DFT results

GGA-PBEsol predicts that CdTiO3 (R3c) has a volume of 11.2 Å³ per atom. Measurements on CdTiO3 (Pna21) find a volume of 11.03 Å³/atom (diffraction).